With r2SCAN+U, we obtain for RbVWCl6 (P3m1) a theoretical band gap of 3.19 eV.
Calculations on Rb2ScSe2F (P-3m1) with HSE06 yield a theoretical band gap of 2.38 eV.
Calculations on CsH3Mg (R-3m) with GW (G₀W₀@r2SCAN) yield a theoretical band gap of 5.14 eV.
Calculations on SrCdGeS4 (Ama2) with r²SCAN yield a theoretical band gap of 2.72 eV. When it is measured, the band gap is 2.6 eV (orthorhombic).
With r²SCAN, we obtain for SrNi5Ga3 (Cmcm) a theoretical band gap of 0.00 eV.
With r²SCAN, we obtain for CaH3N (Pmmn) a theoretical band gap of 3.54 eV.
With HSEsol, we obtain for InS2Tl (I-4m2) a theoretical band gap of 2.02 eV. As measured, InS2Tl (C2/c) has a band gap of 2.2 eV (indirect).
With HSE06, we obtain for BiLuSe3 (Pnma) a theoretical band gap of 1.87 eV.
Calculations on LiOH·H2O (C2/m) with HSE06 yield a theoretical band gap of 6.71 eV.
With HSE06, we obtain for Br4Sn (P21/c) a theoretical band gap of 3.65 eV.
With r2SCAN+U, we obtain for Mn2WMoO6 (P1) a theoretical band gap of 1.67 eV.
Calculations on KNaTi2O5 (Cmme) with HSE06 yield a theoretical band gap of 4.77 eV.
With HSE06+D3, we obtain for Tl2HgSnSe4 (I-42m) a theoretical band gap of 0.96 eV. Experimentally, it has a band gap of 1.26 eV.
With GW (G₀W₀@r2SCAN), we obtain for ordered LiGa0.5Al0.5O2 (Pmn21) (start: r²SCAN) a theoretical band gap of 7.04 eV.
Calculations on Ag3KSe2 (C2/m) with r²SCAN yield a theoretical band gap of 0.60 eV.
With r²SCAN, we obtain for DyPt2Al (P63/mmc) (remark: 4f levels left out) a theoretical band gap of 0.00 eV.
Calculations on FrAu3S2 (C2) with HSEsol yield a theoretical band gap of 3.58 eV.
With GW (G₀W₀@r2SCAN), we obtain for Li2ThP2 (P-3m1) (start: r²SCAN) a theoretical band gap of 1.69 eV.
Calculations on AlCe3GaSi4 (Amm2) with r²SCAN yield a theoretical band gap of 0.00 eV.
Calculations on Au2Cl6LuNa (P-1) with HSE06 yield a theoretical band gap of 3.58 eV.
Calculations on BaCoO2 (P3121) with PBE yield a theoretical band gap of 0.34 eV.
With r2SCAN+U, we obtain for CoCsO2 (C2) a theoretical band gap of 1.38 eV.
Calculations on F6InTb (Fm-3m) with HSE06 (remark: 4f levels left out) yield a theoretical band gap of 8.36 eV.
With HSE06, we obtain for LaNaO4 (I-42d) a theoretical band gap of 5.42 eV.